Computed values

Zr<sub>3</sub>Ta<sub>4</sub>C<sub>7</sub> (space group C2/m), P-on-C substitution (P<sub>C</sub>) (next to 6 Ta), doped with 4.76% phosphorus
functional: DFT-r2SCAN
a-axis lattice constant: 14.17 Å
b-axis lattice constant: 3.246 Å
c lattice constant: 7.971 Å
average distance from the impurity site to the 6 nearest atoms: 2.456 Å
change in average atomic volume: 2.183 %

ScCu<sub>2</sub>InO<sub>4</sub> (space group P-3m1), Zn-on-Cu substitution (Zn<sub>Cu</sub>), doped with 12.5% zinc
functional: DFT-PBE
a-axis lattice constant: 3.297 Å
c lattice constant: 11.66 Å
average distance from the impurity site to the 2 nearest atoms: 1.918 Å
change in average atomic volume: 0.859 %

MgZnO<sub>2</sub> (space group P3m1), Cu-on-Zn substitution (Cu<sub>Zn</sub>), substituted fraction x = 1/9
functional: DFT-PBEsol
a-axis lattice constant: 3.267 Å
c lattice constant: 5.121 Å
average distance from the impurity site to the 4 nearest atoms: 1.988 Å
change in average atomic volume: -0.142 %

Bi<sub>2</sub>Se<sub>3</sub>, 2D sheet
functional: DFT-PBE
a-axis lattice constant: 4.179 Å
thickness t measured between outermost atomic centres: 7.040 Å

Ag<sub>2</sub>ClI (space group P4mm)
functional: PBE+D3(BJ)
a-axis lattice constant: 4.693 Å
c lattice constant: 4.565 Å
mass density: 6.244 g/cm3
avg. NN distance r<sub>NN</sub>: 2.724 Å
mean bond length at the Cl site for 4-fold coordination: 2.681 Å

NiCuSe2S2 (space group P2/m)
functional: DFT-PBEsol
a-axis lattice constant: 4.789 Å
b-axis lattice constant: 3.636 Å
c lattice constant: 5.730 Å
mass density: 5.731 g/cm3
avg. NN distance r<sub>NN</sub>: 2.283 Å
interaxial angle β in the conventional cell: 90.62 deg

RuCoSi<sub>2</sub> (space group P2<sub>1</sub>)
functional: DFT-PBEsol
a-axis lattice constant: 4.560 Å
b-axis lattice constant: 4.561 Å
c lattice constant: 4.567 Å

HfZrO<sub>4</sub> (space group Pc)
functional: DFT-PBE
a-axis lattice constant: 5.079 Å
b-axis lattice constant: 5.297 Å
c lattice constant: 5.108 Å
mass density: 8.065 g/cm3
avg. NN distance r<sub>NN</sub>: 2.077 Å
interaxial angle β in the conventional cell: 90.22 deg

YGaAlN<sub>3</sub> (space group Cm), Zr-on-Y substitution (Zr<sub>Y</sub>) (site 1 of 2), doped with 25% zirconium
functional: DFT-PBE
a-axis lattice constant: 5.831 Å
b-axis lattice constant: 10.29 Å
c lattice constant: 5.165 Å
average distance from the impurity site to the 4 nearest atoms: 2.172 Å
change in average atomic volume: -1.337 %

marcasite-type OsSb<sub>2</sub>
functional: DFT-r2SCAN
a-axis lattice constant: 5.966 Å
b-axis lattice constant: 6.722 Å
c lattice constant: 3.242 Å
mass density: 11.08 g/cm3
avg. NN distance r<sub>NN</sub>: 2.644 Å
smallest interatomic separation: 2.644 Å
experimental value: a = 5.912, c = 3.196 Å (on the paper's own axes), density 11.291 g/cm³ (loellingite)

MnFeCo<sub>6</sub> (space group Pmm2), Ni-on-Co substitution (Ni<sub>Co</sub>) (site 5 of 6), substituted fraction x = 1/24
functional: DFT-PBE
remark: doubtful
a-axis lattice constant: 2.495 Å
b-axis lattice constant: 4.027 Å
c lattice constant: 8.688 Å
average distance from the impurity site to the 12 nearest atoms: 2.493 Å
change in average atomic volume: 0.248 %

RuNiAl<sub>6</sub> (space group P-6m2)
functional: DFT (LDA)
a-axis lattice constant: 4.178 Å
c lattice constant: 7.621 Å

In<sub>6</sub>AlAs<sub>4</sub>Sb<sub>3</sub> (space group Imm2)
functional: DFT (LDA)
a-axis lattice constant: 4.370 Å
b-axis lattice constant: 4.384 Å
c lattice constant: 42.85 Å

AgIn (space group P3m1)
functional: DFT-PBE
a-axis lattice constant: 3.187 Å
c lattice constant: 9.988 Å
mass density: 8.419 g/cm3
avg. NN distance r<sub>NN</sub>: 2.973 Å
smallest interatomic separation: 2.892 Å

TiNbCuAl5 (space group P4/mmm), Ta substituting for Nb, 1 in 4
functional: DFT-r2SCAN
a-axis lattice constant: 3.798 Å
c lattice constant: 8.559 Å
average distance from the impurity site to the 12 nearest atoms: 2.829 Å
change in average atomic volume: -0.011 %

TaNbO<sub>5</sub> (space group Pm), Br-on-O substitution (Br<sub>O</sub>) (next to 2 Ta), substituted fraction x = 1/20
functional: DFT (LDA)
a-axis lattice constant: 3.811 Å
b-axis lattice constant: 3.871 Å
c lattice constant: 6.925 Å
average distance from the impurity site to the 2 nearest atoms: 2.572 Å
change in average atomic volume: 0.295 %

MoSi2-type Hf<sub>2</sub>Cu (space group I4/mmm)
functional: DFT-PBE
a-axis lattice constant: 3.185 Å
c lattice constant: 11.20 Å
experimental value: a = 3.164, c = 11.153 Å (C11b)

RhPt (space group R-3m)
functional: DFT-r2SCAN
a-axis lattice constant: 2.741 Å
c lattice constant: 13.39 Å

body-centered cubic Sr
functional: DFT-r2SCAN
a-axis lattice constant: 4.807 Å
mass density: 2.620 g/cm3
avg. NN distance r<sub>NN</sub>: 4.163 Å
smallest interatomic separation: 4.163 Å
experimental value: a = 4.84 Å (BCC, above 557 C), density 2.52 g/cm³ (γ, bcc, high-temperature phase, actual measurement temperature unclear)

Fe6PtPd (space group P4/mmm), Ru substituting for Fe (next to 8 Fe and 4 Pt), 8.33% Ru
functional: DFT-PBEsol
a-axis lattice constant: 3.700 Å
c lattice constant: 7.264 Å
average distance from the impurity site to the 12 nearest atoms: 2.604 Å
change in average atomic volume: 0.442 %

La<sub>2</sub>MnFeSi<sub>2</sub> (space group P-4m2)
functional: DFT-PBE
a-axis lattice constant: 4.078 Å
c lattice constant: 7.414 Å

wurtzite CdTe (space group P63mc), Bi substituting for Te, under -3% of biaxial strain in the (0001) plane, 25% Bi
functional: DFT-PBE
a-axis lattice constant: 4.535 Å
c lattice constant: 8.064 Å
average distance from the impurity site to the 4 nearest atoms: 2.960 Å
change in average atomic volume: 2.881 %

A15 Nb<sub>3</sub>Pb (space group Pm-3n)
functional: DFT-r2SCAN
a-axis lattice constant: 5.350 Å
experimental value: a = 5.27 Å (Cr3Si type)

Cd<sub>2</sub>HgSSe<sub>2</sub> (space group Imm2)
functional: DFT-PBEsol
a-axis lattice constant: 4.256 Å
b-axis lattice constant: 4.260 Å
c lattice constant: 17.98 Å
mass density: 6.268 g/cm3
avg. NN distance r<sub>NN</sub>: 2.585 Å
smallest interatomic separation: 2.535 Å